Calculated properties

KBiO2 in C2/c by r2SCAN+rVV10 -> magnetic moment 0.00 μB per atom
Si: silicon with 1 As, 1 F and 2 H added, and 2 Si removed, structure 2be13a by r2SCAN -> energy from the start -1.83 eV
Tl recoil in InP under −2.5% strain by VASP (LDA) -> displacement threshold 11.5 eV, barrier against return 0.444 eV, pair's relaxation volume -16.0 Å³
Ru(0001) surface at a temperature of 200 °C and a pressure of 100 Pa by VASP (RPBE) -> lowest exchange energy with the second layer 0.00 eV, barrier of OH + H 1.12 eV, log10 of the cleaning time in seconds 4.19
cubic Sn2GeN4 in Fd-3m, no. 227 by HSE06 -> calculated band gap 2.02 eV
FeCoAs2 in Pmn21 by r2SCAN (remark: the magnetic order is undecided) -> magnetic moment 0.24 μB per atom
tetragonal ZrCuGe2 (112) in P4/nmm, no. 129 by RPBE -> adsorption energy of H by RPBE -0.45 eV, adsorption energy of CH3 by RPBE 0.75 eV, adsorption energy of H less that of CH3 by RPBE -1.20 eV
Ca in 10 nm of Ga24In12N36 by HSE06 configuration-coordinate curves, with band edges from PBE+U shifted to HSE06 -> barrier to electron capture 0.606 eV
tetragonal CsRhGe (001) in P4/nmm, no. 129 by PBE -> surface energy 0.03 J/m²
trigonal KAlPH in P3m1, no. 156 by r2SCAN+rVV10 -> bulk modulus 43 GPa, shear modulus 28 GPa, Young's modulus 69 GPa
threefold-coordinated F in 4.6 nm HfO2 on 1.6 nm SiO2 with a +0.2 V dipole by HSE06 -> binding energy 0.000 eV
NdGaO3 in Pnma by G₀W₀@r2SCAN (remark: 4f levels left out) -> least direct gap by G0W0 from r2SCAN 6.21 eV, excess of the least direct gap over the band gap by G0W0 from r2SCAN 0.12 eV; vs measured: smallest direct gap 6.29 eV (generalized ellipsometry)
10 µm of 2H-GaN, doped to 2e15 cm⁻³ by VASP (mBJ) -> breakdown voltage 2150 V, electrons' drift velocity at breakdown 0.981 10⁷ cm/s
orthorhombic TlBF4 in Pnma, no. 62 by r2SCAN+rVV10 -> calculated band gap 5.97 eV
cerussite (PbCO3) by r2SCAN -> formation energy -1.49 eV per atom; vs measured: formation enthalpy -699.1 kJ/mol (orthorhombic, 298 K)
cubic SrAu (221) in Pm-3m, no. 221 by PBE -> surface energy 0.52 J/m²
tetragonal Zr2Ni2SnSb (101) in P-4m2, no. 115 by r2SCAN (remark: on the Zr side of (101), nearest to Ni and Zr) -> energy of CH4's fragments side by side in r2SCAN -1.02 eV
La2ON in P4/mmm, (111) surface by r2SCAN -> surface energy 1.09 J/m²
tetragonal BaAl2Si2 in I4/mmm, no. 139 by r2SCAN -> density 3.57 g/cm³, energy above competing phases 12 meV/atom, cohesive energy 4.07 eV/atom, states at Fermi level 0.19 per eV per atom
tetragonal GdCo4P4 in P4/mmm, no. 123 by r2SCAN -> largest atomic moment 7.14 μB, magnetisation 0.66 T, size of the spin polarisation at Fermi level 9 %, lead of parallel spins over the best other order 5 meV per magnetic atom
Na3TlI4 in Cmmm by the study of doping limits (r2SCAN+rVV10, against HSE06's band edges) -> n-type doping limit below the conduction-band bottom 1.55 eV, p-type doping limit above the valence-band top -0.25 eV
tetragonal Zr2Ir6Pt7Al5 (100) in P4/mmm, no. 123 by r2SCAN -> surface energy 2.40 J/m²
tetragonal Na2SnF6 in P42/mnm, no. 136 by r2SCAN -> density 3.61 g/cm³, energy above competing phases -61 meV/atom, cohesive energy 4.13 eV/atom; vs measured: Na2SnF6 (tetragonal): density 3.64 g/cm³
Ca4AsCl5 in C2/m by HSE06 -> calculated band gap 2.55 eV
trigonal ZrBrCl in P-3m1, no. 164 by r2SCAN+D4 -> formation energy -1.76 eV per atom
monoclinic Fe2AsS3 in Pm, no. 6 by r2SCAN -> magnetic moment 0.00 μB per atom
orthorhombic SrHfO3 in Pnma, no. 62 by r2SCAN -> formation energy -3.65 eV per atom; vs measured: formation enthalpy -426.26 kcal/mol (298 K)
orthorhombic ScAl6 in Cmmm, no. 65 by r2SCAN -> magnetic moment 0.00 μB per atom
CsCl-type ScIr by PBE -> density 11.70 g/cm³, energy above competing phases -223 meV/atom, cohesive energy 6.75 eV/atom, states at Fermi level 0.23 per eV per atom
hexagonal KIrB in P63/mmc, no. 194 by r2SCAN -> density 7.02 g/cm³, energy above competing phases 176 meV/atom, cohesive energy 4.82 eV/atom, states at Fermi level 0.19 per eV per atom
Hg4OF6 in P42/nmc, ion: F, by: vacancy by the learned potential PET-MAD (on structures that it relaxed and DFT didn't) -> migration barrier for F by vacancies, by a learned potential 0.26 eV, migration barrier for F by vacancies in all three directions, by a learned potential 0.29 eV
tetragonal Ag3Te2 in P4/nmm, no. 129, compare: mixture by LDA against the same mixture -> energy in LDA above the mixture of its competing phases 64 meV per atom